Crystal	Symmetry	System	experimental value	Theory	Calculated band gap [eV]
V6PtNi	Pm-3	-	-	HSE06	0.0
M-YTaO4	C2/c	P = 1.5 GPa	YTaO4 (C2/c) at ambient pressure: band gap = 5.0 eV (transmittance)	MVS	4.9
SrB2PtO6	R-3	+3% biaxial strain in (11-20), no Poisson relaxation	-	r2SCAN	2.5
chalcopyrite CuGaSe2	-	-	band gap = 1.68 eV (chalcopyrite)	PBEsol+D3(BJ)	0.3
half-Heusler ScRhTe	-	-	-	HSE06	1.0
ordered Sr0.5Ca0.5F2	I4_1/amd	-	-	HSE06	9.1
Ca2PtNiGe2	P-4m2	-	-	HSE06	0.0
Au3Ag	Pmm2	P = 4.5 GPa	-	HSE06	0.0